First-principles data

At the rVV10 level, C2H10N2OSe3W (P21/c) (on the lattice of C2H10N2OS3W) (remark: doubtful) shows a hole mass (harmonic mean over directions) of 2.303 m_e. At the SevenNet-l3i5 (machine-learned potential) level, orthorhombic Au$_{3}$Ag$_{4}$ (Immm, no. 71) (+2.25% [100] uniaxial strain, lateral dimensions fixed) shows an energy relative to the unstrained cell of 3.718 meV/atom and a uniaxial stress, positive in tension of 2.786 GPa. According to r2SCAN+D3(BJ), trigonal V$_{2}$Pt$_{2}$Se$_{5}$Te$_{3}$ (P3m1, no. 156) (remark: doubtful: it includes the strain energy of another functional's geometry) has a formation energy of -0.54 eV per atom. At the PET-OMat-S (machine-learned potential) level, hexagonal Ba$_{2}$NiSi$_{3}$ (P$\bar{6}$2m, no. 189) shows a volume of 24.7 Å³ per atom. According to hybrid DFT (HSE06), tetragonal BaIr$_{2}$BAs (I4mm, no. 107) (shear strain of +1.8% between the [110] and [001] directions) has a theoretical band gap of 0.00 eV. At the DFT (r2SCAN) level, tetragonal MnFeSi$_{2}$ (P4/mmm, no. 123) shows a formation energy of -0.21 eV per atom. According to r2SCAN+D3(BJ), 1T-titanium diselenide (P$\bar{3}$m1, no. 164) (uniaxial strain ∥ [1$\bar{1}$00]: +1.5%) has a volume of 21.9 Å³ per atom. In experiments on unstrained TiSe2 (P-3m1), the volume is 21.80 Å³/atom (diffraction). According to rMS-RPBEl, Ca2VO4 (Pbam) (spins ferromagnetic) (remark: doubtful: it includes the strain energy of another functional's geometry) has a formation energy of -2.62 eV per atom.